Calculated properties

r²SCAN+D3(BJ) gives rhombohedral CdHg2Se5Zn2 (R3m) a calculated bandgap energy of 0.36 eV.
PBEsol predicts that rhombohedral Cd7Se3Te4 (R3m) (remark: doubtful: the gap is so narrow that the bands may be crossed or inverted) has a calculated bandgap energy of 0.14 eV.
B3PW91 predicts that monoclinic O3PdSr (C2/m) (+2% biaxial strain in the (010) plane) has a calculated bandgap energy of 3.27 eV.
In experiments on unstrained Sb2O3 (senarmontite, Fd-3m), the band gap is 4.2 eV. GW (G0W0 from HSE06) predicts that monoclinic Sb2O3 (antimony(III) oxide) (P21/c) (-3.6% biaxial strain in the (010) plane) has a calculated bandgap energy of 3.63 eV.
GW (G0W0 from r²SCAN) predicts that tetragonal Al4AsNP2 (P-4m2) has a calculated bandgap energy of 1.91 eV.
HISS+SOC gives monoclinic LaN2 (C2/c) a calculated bandgap energy of 0.00 eV.
Experimentally, In0.6Al0.4P (alloy, P63mc) has a band gap of 2.23 eV (nanostructure, 300 K, photoluminescence). DD-r²SCANH predicts that rhombohedral ordered In0.6Al0.4P (R3m) has a calculated bandgap energy of 2.12 eV.
AM05 gives trigonal As2Be2LiNa (P-3m1) a calculated bandgap energy of 1.32 eV.
evGW0@PBEsol predicts that tetragonal NaYF4 (sodium yttrium fluoride) (P4/mmm) has a calculated bandgap energy of 11.02 eV.
r²SCAN+rVV10 predicts that ScZrCo4 (F-43m) has a calculated bandgap energy of 0.00 eV.
GLLB-SC predicts that orthorhombic Al2GaP3 (Imm2) (+2% uniaxial strain along [100]) has a calculated bandgap energy of 2.56 eV.
Experiment gives unstrained SiC (4H, P63mc) a band gap of 3.26 eV (300 K). PBEsol predicts that 4H-SiC (P63mc) (+1.5% shear strain between [0001] and [1-100]) has a calculated bandgap energy of 2.06 eV.
HISS gives YZnGa (P63mc) (at 4 GPa) a calculated bandgap energy of 0.00 eV.
optB88-vdW predicts that Sc2TeSe3 (P1) (-3% biaxial strain in the (010) plane) (remark: doubtful: the gap is so narrow that the bands may be crossed or inverted) has a calculated bandgap energy of 0.12 eV.
LDA gives trigonal S3SeSnTa (P3m1) a calculated bandgap energy of 0.00 eV.
HSE06 gives trigonal BaO6Rh2 (P-31m) a calculated bandgap energy of 0.00 eV.
LAK predicts that tetragonal NbPd4 (I4/m) (-0.5% biaxial strain in the (001) plane) has a calculated bandgap energy of 0.00 eV.
HSE06 predicts that Nb2Si (I4/mcm) has a calculated bandgap energy of 0.00 eV.
MS0 predicts that orthorhombic Al2CuIr (Cmme) has a calculated bandgap energy of 0.00 eV.
HSEsol gives cubic CdNY3 (Pm-3m) a calculated bandgap energy of 0.00 eV.
r2SCAN gives cubic KSbSr (F-43m) a calculated bandgap energy of 1.76 eV.
M06-HF gives Sn2S3Se (P-1) a calculated bandgap energy of 6.01 eV.
HSE06 predicts that trigonal Cs2HfF6 (cesium hexafluorohafnate) (P-3m1) has a calculated bandgap energy of 9.37 eV.
vdW-DF3-opt1 predicts that monoclinic C2F4 (TFE) (P21/c) (at 1 GPa) has a calculated bandgap energy of 4.92 eV.